Computed values

crystal & space group & system & method & result & measured \\
\hline
CdMnSSe & Cm & -1.5% biaxial strain in the (001) plane, other dimensions held & optB88-vdW & largest local spin magnetic moment μ$_{spin}$ 4.479 μB; total energy per atom referenced to zero strain 4.489 meV atom⁻¹; mean in-plane stress σ$_∥$ (positive = tensile) -1.910 GPa & - \\
nickel orthotellurate (Ni$_3$TeO$_6$) & R3 & spins ferromagnetic & PBEsol & largest local spin magnetic moment μ$_{spin}$ 1.557 μB & Ni3TeO6 (R3): ordered moment = 2.03 μB (for Ni, neutron powder diffraction) \\
MgGd$_2$Pt$_9$ & R3m & - & PBE+U & largest local spin magnetic moment μ$_{spin}$ 6.890 μB & - \\
Na$_2$MnGeS$_4$ & I-42m & - & PBEsol & largest local spin magnetic moment μ$_{spin}$ 4.062 μB & - \\